{"formula": "trigonal LaZrCo2Ge2", "sg": "P-3m1", "xc": "r2SCAN", "a-axis lattice constant [Å]": 4.213, "c-axis lattice parameter [Å]": 7.173, "density [g cm⁻³]": 7.430, "mean NN distance [Å]": 2.592, "avg. distance from Ge to its 4 NNs [Å]": 2.521}
{"formula": "cubic HoOH", "sg": "F-43m", "xc": "PBEsol", "a-axis lattice constant [Å]": 5.218, "density [g cm⁻³]": 8.507, "mean NN distance [Å]": 2.259, "avg. distance from Ho to its 8 NNs [Å]": 2.259, "experimental value": "a = 5.276 Å (powder diffraction)"}
{"formula": "orthorhombic Ge4SPoTe2", "sg": "Fmm2", "xc": "r2SCAN", "a-axis lattice constant [Å]": 8.177, "cell length b [Å]": 11.86, "c-axis lattice parameter [Å]": 8.979, "density [g cm⁻³]": 6.000, "mean NN distance [Å]": 2.653, "avg. NN distance (Ge) [Å]": 2.582}
{"formula": "LuOBr", "case": "two-dimensional (2D) nanosheet, double layer, interlayer rotation 180°, Br at the O top site", "xc": "HSE06+D3", "a-axis lattice constant [Å]": 3.754, "mean NN distance [Å]": 2.452, "vertical distance between the top and bottom atoms [Å]": 16.61, "spacing d between monolayer centers in the bilayer [Å]": 10.01}
{"formula": "RuPSe", "sg": "P21/c", "xc": "HSE06", "a-axis lattice constant [Å]": 5.874, "cell length b [Å]": 5.912, "c-axis lattice parameter [Å]": 5.964, "density [g cm⁻³]": 7.303, "mean NN distance [Å]": 2.367, "β angle of the conventional unit cell [°]": 112.1, "experimental value": "density 7.14 g/cm³ (arsenopyrite type, 298 K, X-ray density)"}
{"formula": "rhombohedral RbEuO2", "sg": "R-3m", "xc": "PBEsol", "a-axis lattice constant [Å]": 3.548, "c-axis lattice parameter [Å]": 19.32, "density [g cm⁻³]": 6.373, "mean NN distance [Å]": 2.491, "avg. distance from Rb to its 6 NNs [Å]": 2.908, "experimental value": "a = 3.572, c = 19.53 Å (diffraction)"}
{"formula": "tetragonal W2RuAg", "sg": "P4/mmm", "xc": "r2SCAN", "a-axis lattice constant [Å]": 3.887, "c-axis lattice parameter [Å]": 4.058, "density [g cm⁻³]": 15.62, "mean NN distance [Å]": 2.748, "avg. distance from Ru to its 12 NNs [Å]": 2.789}
{"formula": "tetragonal Pb5SnS6", "sg": "P4/mmm", "xc": "r2SCAN", "a-axis lattice constant [Å]": 4.208, "c-axis lattice parameter [Å]": 17.85, "density [g cm⁻³]": 7.078, "mean NN distance [Å]": 2.951, "avg. distance from S to its 6 NNs [Å]": 2.975}
{"formula": "monoclinic Mo3WS4Se4", "sg": "Pm", "xc": "HSE06+D3", "a-axis lattice constant [Å]": 5.528, "cell length b [Å]": 3.200, "c-axis lattice parameter [Å]": 12.87, "density [g cm⁻³]": 6.681, "mean NN distance [Å]": 2.421, "β angle of the conventional unit cell [°]": 90.06}
{"formula": "trigonal Hg5ZnS2Te4", "sg": "P3m1", "xc": "r2SCAN", "a-axis lattice constant [Å]": 4.447, "c-axis lattice parameter [Å]": 21.79, "density [g cm⁻³]": 7.308, "mean NN distance [Å]": 2.647, "avg. NN distance (S) [Å]": 2.431}
{"formula": "NbSeTe", "case": "two-dimensional (2D) nanosheet, double layer, interlayer rotation 180°, Se at the Nb top site", "xc": "r2SCAN+D3(BJ)", "a-axis lattice constant [Å]": 3.574, "mean NN distance [Å]": 2.665, "vertical distance between the top and bottom atoms [Å]": 10.24, "spacing d between monolayer centers in the bilayer [Å]": 6.764}
{"formula": "Sc2Se3", "case": "sheet, two layers, parallel, Se over Sc", "xc": "HSE06+D3", "a-axis lattice constant [Å]": 3.859, "mean NN distance [Å]": 2.647, "vertical distance between the top and bottom atoms [Å]": 15.91, "spacing d between monolayer centers in the bilayer [Å]": 9.684}
{"formula": "rhombohedral Nb2Cr3Co", "sg": "R-3m", "xc": "PBEsol", "a-axis lattice constant [Å]": 4.722, "c-axis lattice parameter [Å]": 12.25, "density [g cm⁻³]": 8.438, "mean NN distance [Å]": 2.515, "avg. distance from Nb to its 16 NNs [Å]": 2.855}
{"formula": "orthorhombic HgSnSe", "sg": "Cmme", "xc": "r2SCAN", "a-axis lattice constant [Å]": 5.988, "cell length b [Å]": 6.054, "c-axis lattice parameter [Å]": 9.183, "density [g cm⁻³]": 7.948, "mean NN distance [Å]": 2.829, "avg. distance from Hg to its 8 NNs [Å]": 3.283}
{"formula": "NaTbSe2", "sg": "R-3m", "xc": "PBEsol", "a-axis lattice constant [Å]": 4.112, "c-axis lattice parameter [Å]": 20.63, "density [g cm⁻³]": 5.605, "mean NN distance [Å]": 2.894, "avg. distance from Tb to its 6 NNs [Å]": 2.855, "experimental value": "a = 4.142, c = 20.8 Å (NaFeO2 type)"}
{"formula": "monoclinic Mg2C3", "sg": "C2/m", "xc": "r2SCAN", "a-axis lattice constant [Å]": 4.763, "cell length b [Å]": 4.669, "c-axis lattice parameter [Å]": 5.006, "density [g cm⁻³]": 2.604, "mean NN distance [Å]": 1.687, "β angle of the conventional unit cell [°]": 104.2, "experimental value": "a = 4.831, b = 4.7 Å (synchrotron powder X-ray diffraction, on the paper's own axes), density 2.58 g/cm³ (β, monoclinic)"}
{"formula": "MoRuSi", "sg": "Pnma", "xc": "r2SCAN", "a-axis lattice constant [Å]": 6.235, "cell length b [Å]": 3.765, "c-axis lattice parameter [Å]": 7.123, "density [g cm⁻³]": 8.943, "mean NN distance [Å]": 2.443, "avg. distance from Ru to its 4 NNs [Å]": 2.372}
{"formula": "tetragonal YCoFeGe2", "sg": "I-4m2", "xc": "r2SCAN", "a-axis lattice constant [Å]": 3.982, "c-axis lattice parameter [Å]": 9.862, "density [g cm⁻³]": 7.410, "mean NN distance [Å]": 2.465, "avg. distance from Ge to its 5 NNs [Å]": 2.366}
{"formula": "hexagonal TiS2", "sg": "P63/mmc", "xc": "r2SCAN+D3(BJ)", "a-axis lattice constant [Å]": 3.331, "c-axis lattice parameter [Å]": 12.01, "density [g cm⁻³]": 3.223, "mean NN distance [Å]": 2.434, "avg. distance from Ti to its 6 NNs [Å]": 2.434, "experimental value": "TiS2 (hexagonal, P-3m1): density 3.22 g/cm³"}
{"formula": "cubic Ba4Mg3Cd", "sg": "Im-3m", "xc": "r2SCAN", "a-axis lattice constant [Å]": 8.682, "density [g cm⁻³]": 3.728, "mean NN distance [Å]": 3.759, "avg. distance from Ba to its 8 NNs [Å]": 3.759}
{"formula": "cubic Y2AuMg", "sg": "Fm-3m", "xc": "r2SCAN", "a-axis lattice constant [Å]": 7.338, "density [g cm⁻³]": 6.709, "mean NN distance [Å]": 3.177, "avg. distance from Au to its 8 NNs [Å]": 3.177}
{"formula": "L12 MnNi3", "xc": "PBEsol", "a-axis lattice constant [Å]": 3.505, "density [g cm⁻³]": 8.911, "mean NN distance [Å]": 2.478, "avg. distance from Mn to its 12 NNs [Å]": 2.478, "experimental value": "a = 3.58 Å (cP4)"}
{"formula": "monoclinic Sr2In2Sn3", "sg": "C2/m", "xc": "r2SCAN", "a-axis lattice constant [Å]": 12.34, "cell length b [Å]": 4.636, "c-axis lattice parameter [Å]": 7.792, "density [g cm⁻³]": 5.938, "mean NN distance [Å]": 3.150, "β angle of the conventional unit cell [°]": 107.2}
{"formula": "C11b Cr2Al", "sg": "I4/mmm", "xc": "r2SCAN", "a-axis lattice constant [Å]": 2.929, "c-axis lattice parameter [Å]": 8.637, "density [g cm⁻³]": 5.870, "mean NN distance [Å]": 2.443, "avg. distance from Al to its 14 NNs [Å]": 2.720, "experimental value": "a = 3.005, c = 8.648 Å (C11b), density 5.633 g/cm³ (X-ray)"}
{"formula": "tetragonal MnCu4ZnAl2", "sg": "P4/mmm", "xc": "PBEsol", "a-axis lattice constant [Å]": 3.927, "c-axis lattice parameter [Å]": 6.506, "density [g cm⁻³]": 7.092, "mean NN distance [Å]": 2.545, "avg. distance from Cu to its 12 NNs [Å]": 2.625}
{"formula": "BaSr2TeS2", "sg": "Cc", "xc": "HSE06", "a-axis lattice constant [Å]": 7.842, "cell length b [Å]": 13.62, "c-axis lattice parameter [Å]": 7.806, "density [g cm⁻³]": 4.263, "mean NN distance [Å]": 3.065, "β angle of the conventional unit cell [°]": 109.5}
{"formula": "tetragonal NbMo3", "sg": "P4/mmm", "xc": "r2SCAN", "a-axis lattice constant [Å]": 4.505, "c-axis lattice parameter [Å]": 3.187, "density [g cm⁻³]": 9.773, "mean NN distance [Å]": 2.759, "avg. distance from Nb to its 8 NNs [Å]": 2.759}
{"formula": "CoNi3Al2", "sg": "Cm", "xc": "PBEsol", "a-axis lattice constant [Å]": 10.54, "cell length b [Å]": 2.623, "c-axis lattice parameter [Å]": 5.002, "density [g cm⁻³]": 7.075, "mean NN distance [Å]": 2.435, "β angle of the conventional unit cell [°]": 101.4}
{"formula": "orthorhombic LaAuInGa2", "sg": "Imm2", "xc": "r2SCAN", "a-axis lattice constant [Å]": 4.389, "cell length b [Å]": 4.501, "c-axis lattice parameter [Å]": 11.21, "density [g cm⁻³]": 8.849, "mean NN distance [Å]": 2.723, "avg. distance from In to its 4 NNs [Å]": 2.717}
{"formula": "davemaoite (CaSiO3)", "sg": "Pm-3m", "xc": "HSE06", "a-axis lattice constant [Å]": 3.567, "density [g cm⁻³]": 4.249, "mean NN distance [Å]": 1.931, "avg. distance from Si to its 6 NNs [Å]": 1.784, "experimental value": "density 4.2 g/cm³ (cubic perovskite, 298 K)"}
{"formula": "orthorhombic MnCoGe", "xc": "r2SCAN", "a-axis lattice constant [Å]": 5.905, "cell length b [Å]": 3.822, "c-axis lattice parameter [Å]": 6.902, "density [g cm⁻³]": 7.952, "mean NN distance [Å]": 2.402, "avg. distance from Mn to its 13 NNs [Å]": 2.758, "experimental value": "a = 5.919, b = 3.813, c = 7.062 Å (1.2 K, neutron powder diffraction, on the paper's own axes)"}
{"formula": "trigonal LaScPd2Ga2", "sg": "P-3m1", "xc": "r2SCAN", "a-axis lattice constant [Å]": 4.457, "c-axis lattice parameter [Å]": 6.995, "density [g cm⁻³]": 7.399, "mean NN distance [Å]": 2.757, "avg. distance from Ga to its 10 NNs [Å]": 2.926}